Calculated properties

r2SCAN+D3(BJ) gives KrF2 (space group Fm-3m, no. 225) (at 4 GPa) a density of 4.082 g/cm³, a mean distance to the nearest neighbour of 2.525 Å and a shortest distance from Kr to another atom of 2.525 Å. Experiment gives KrF2 (tetragonal) at ambient pressure a density of 3.24 g/cm³ (298 K).
r2SCAN meta-GGA predicts that In5AuAlN7 (space group R3m, no. 160) has a density of 8.834 g/cm³, a mean distance to the nearest neighbour of 2.273 Å, a lattice constant a of 3.229 Å, a lattice constant c of 55.95 Å and a mean distance from the Au site to its 6 nearest neighbours of 2.328 Å.
r2SCAN meta-GGA predicts that Ti3GeO (space group Pm-3m, no. 221) has a density of 5.621 g/cm³, a mean distance to the nearest neighbour of 2.216 Å, a lattice constant a of 4.094 Å and a mean distance from the Ge site to its 12 nearest neighbours of 2.895 Å.
r2SCAN+rVV10 predicts that WCl6 (space group P-31m) has a density of 3.757 g/cm³, a mean distance to the nearest neighbour of 2.293 Å, a lattice constant a of 6.025 Å, a lattice constant c of 5.576 Å and a mean distance from the W site to its 6 nearest neighbours of 2.293 Å. Experimentally, WCl6 (hexagonal) has a density of 3.52 g/cm³.
DFT (PBEsol) gives TaIrCo4 (space group F-43m) (-0.75% biaxial strain in the (001) plane) a density of 14.32 g/cm³, a mean distance to the nearest neighbour of 2.434 Å, a shortest distance from Co to its first shell of neighbours of 2.295 Å, a longest distance from Co to its first shell of neighbours of 2.337 Å and a strain normal to the (001) plane of 0.681 %.
r2SCAN meta-GGA predicts that Ti6In2C (space group Fm-3m) has a density of 5.851 g/cm³, a mean distance to the nearest neighbour of 2.320 Å, a lattice constant a of 8.436 Å and a mean distance from the In site to its 12 nearest neighbours of 2.983 Å.
DFT (PBEsol) predicts that MnNi6Hg (space group P4/mmm) has a density of 10.75 g/cm³, a mean distance to the nearest neighbour of 2.485 Å, a lattice constant a of 5.158 Å, a lattice constant c of 3.526 Å and a mean distance from the Hg site to its 12 nearest neighbours of 2.599 Å.
r2SCAN meta-GGA gives AgSbO2 (space group R-3m, no. 166) a density of 7.024 g/cm³, a mean distance to the nearest neighbour of 2.050 Å, a lattice constant a of 3.284 Å, a lattice constant c of 19.86 Å and a mean distance from the Ag site to its 6 nearest neighbours of 2.330 Å.
r2SCAN meta-GGA gives Ca4Rh2Au2CN (space group I4/mmm, no. 139) a density of 6.765 g/cm³, a mean distance to the nearest neighbour of 2.364 Å, a lattice constant a of 7.115 Å, a lattice constant c of 7.624 Å and a mean distance from the Ca site to its 2 nearest neighbours of 2.515 Å.
r2SCAN+D3(BJ) gives PdSe2 (space group Pa-3) a density of 7.373 g/cm³, a mean distance to the nearest neighbour of 2.457 Å, a lattice constant a of 6.198 Å and a shortest distance from Pd to another atom of 2.600 Å. In the lab, PdSe2 (distorted pyrite-type orthorhombic, Pbca) shows a density of 6.77 g/cm³.
DFT (PBEsol) predicts that Cu3NO3Se (space group R3c, no. 161) has a density of 5.430 g/cm³, a mean distance to the nearest neighbour of 1.783 Å, a lattice constant a of 7.962 Å and a lattice constant c of 11.08 Å.
r2SCAN meta-GGA predicts that orthorhombic LaInO3 (space group Pnma) has a density of 7.104 g/cm³, a mean distance to the nearest neighbour of 2.211 Å, a lattice constant a of 5.956 Å, a lattice constant b of 8.257 Å, a lattice constant c of 5.736 Å and a mean distance from the In site to its 6 nearest neighbours of 2.176 Å. In experiments on it, a = 5.722 Å (orthorhombic perovskite, a, setting, on the paper's own axes).
r2SCAN meta-GGA predicts that ScCu5 (space group F-43m, no. 216) has a density of 7.612 g/cm³, a mean distance to the nearest neighbour of 2.539 Å, a lattice constant a of 6.815 Å and a mean distance from the Sc site to its 16 nearest neighbours of 2.858 Å.
r2SCAN meta-GGA predicts that CsNaHgBi (space group R3m) has a density of 5.689 g/cm³, a mean distance to the nearest neighbour of 3.342 Å, a lattice constant a of 5.311 Å, a lattice constant c of 20.27 Å and a mean distance from the Hg site to its 6 nearest neighbours of 3.218 Å.
r2SCAN meta-GGA predicts that CoAg3Au2Sn8 (space group Pm, no. 6) has a density of 8.970 g/cm³, a mean distance to the nearest neighbour of 2.732 Å, a lattice constant a of 7.717 Å, a lattice constant b of 4.388 Å, a lattice constant c of 9.734 Å and a β of the conventional cell of 104.2 °.
r2SCAN meta-GGA gives In2AsP (space group Pmc2_1, no. 26) a density of 5.145 g/cm³ and a mean distance to the nearest neighbour of 2.579 Å.
DFT (PBEsol) gives Fe5CoPt4 (space group Cmmm, no. 65) a density of 14.41 g/cm³, a mean distance to the nearest neighbour of 2.579 Å, a lattice constant a of 3.763 Å, a lattice constant b of 18.63 Å, a lattice constant c of 3.677 Å and a mean distance from the Pt site to its 12 nearest neighbours of 2.645 Å.
r2SCAN meta-GGA gives V5OsSi2 (space group P-4m2, no. 115) a density of 8.164 g/cm³, a mean distance to the nearest neighbour of 2.395 Å, a lattice constant a of 4.635 Å, a lattice constant c of 4.743 Å and a mean distance from the Os site to its 14 nearest neighbours of 2.718 Å.
HSE06 hybrid DFT gives ZnInSnN3 (space group Cc, no. 9) a density of 6.664 g/cm³, a mean distance to the nearest neighbour of 2.059 Å, a lattice constant a of 10.33 Å, a lattice constant b of 5.935 Å, a lattice constant c of 5.544 Å and a β of the conventional cell of 90.04 °.
DFT (PBEsol) gives Ni3Ga (space group I4/mmm, no. 139) a density of 9.288 g/cm³, a mean distance to the nearest neighbour of 2.467 Å, a lattice constant a of 3.622 Å, a lattice constant c of 6.699 Å and a mean distance from the Ga site to its 12 nearest neighbours of 2.498 Å.
r2SCAN+D3(BJ) gives SbSe2 (space group P-3m1, no. 164) a density of 5.867 g/cm³, a mean distance to the nearest neighbour of 2.771 Å, a lattice constant a of 3.838 Å, a lattice constant c of 6.207 Å and a shortest distance from Sb to another atom of 2.771 Å.
r2SCAN meta-GGA predicts that Hg4PbSe2Te3 (space group R3m, no. 160) has a density of 7.295 g/cm³, a mean distance to the nearest neighbour of 2.798 Å, a lattice constant a of 4.590 Å, a lattice constant c of 58.02 Å and a mean distance from the Pb site to its 4 nearest neighbours of 3.019 Å.
r2SCAN meta-GGA predicts that ZrTa2Ti3Ge2Si (space group Amm2, no. 38) has a density of 8.547 g/cm³, a mean distance to the nearest neighbour of 2.608 Å, a lattice constant a of 3.656 Å, a lattice constant b of 11.94 Å, a lattice constant c of 6.853 Å and a mean distance from the Ta site to its 11 nearest neighbours of 2.907 Å.
DFT (PBEsol) predicts that NiAu (space group R-3m, no. 166) has a density of 15.22 g/cm³, a mean distance to the nearest neighbour of 2.644 Å, a lattice constant a of 2.763 Å, a lattice constant c of 12.65 Å and a mean distance from the Ni site to its 12 nearest neighbours of 2.704 Å.
DFT (PBEsol) predicts that InGaAs2 (space group Cmmm, no. 65) has a density of 6.867 g/cm³, a mean distance to the nearest neighbour of 2.834 Å, a lattice constant a of 6.110 Å, a lattice constant b of 14.61 Å, a lattice constant c of 3.624 Å and a mean distance from the As site to its first shell of neighbours of 3.116 Å.
DFT (PBEsol) gives Heusler MnCo2Si (space group Fm-3m, no. 225) (-1.2% biaxial strain in the (001) plane) a density of 7.851 g/cm³, a mean distance to the nearest neighbour of 2.399 Å, a shortest distance from Si to its first shell of neighbours of 2.399 Å, a longest distance from Si to its first shell of neighbours of 2.399 Å and a strain normal to the (001) plane of 1.392 %.
DFT (PBEsol) predicts that Si5Sn (space group Cmmm) has a density of 4.273 g/cm³, a mean distance to the nearest neighbour of 2.607 Å, a lattice constant a of 4.708 Å, a lattice constant b of 9.233 Å, a lattice constant c of 4.633 Å and a mean distance from the Si site to its 12 nearest neighbours of 2.910 Å.
rev-vdW-DF2 gives ReTe2 (space group Pa-3) a density of 10.49 g/cm³, a mean distance to the nearest neighbour of 2.694 Å, a lattice constant a of 6.537 Å and a shortest distance from Re to another atom of 2.694 Å. In the lab, ReTe2 (orthorhombic, Pbca) shows a density of 9.712 g/cm³ (X-ray density).
r2SCAN meta-GGA gives Pd5Ge (space group Cmme, no. 67) a density of 11.30 g/cm³, a mean distance to the nearest neighbour of 2.683 Å, a lattice constant a of 5.619 Å, a lattice constant b of 7.367 Å, a lattice constant c of 8.583 Å and a mean distance from the Ge site to its 12 nearest neighbours of 2.751 Å.
r2SCAN meta-GGA predicts that Al6As3Sb2Bi (space group C2/m, no. 12) has a density of 5.487 g/cm³, a mean distance to the nearest neighbour of 2.685 Å, a lattice constant a of 17.30 Å, a lattice constant b of 3.823 Å, a lattice constant c of 8.024 Å and a β of the conventional cell of 106.9 °.
r2SCAN+rVV10 gives Ba2CdBr6 (space group P-31m, no. 162) a density of 4.206 g/cm³, a mean distance to the nearest neighbour of 2.908 Å, a lattice constant a of 7.905 Å, a lattice constant c of 6.321 Å and a mean distance from the Ba site to its 6 nearest neighbours of 3.214 Å.
r2SCAN+rVV10 predicts that CrPd2O6 (space group C2/m, no. 12) (spins alternating (010) planes) has a density of 5.978 g/cm³ and a mean distance to the nearest neighbour of 1.965 Å.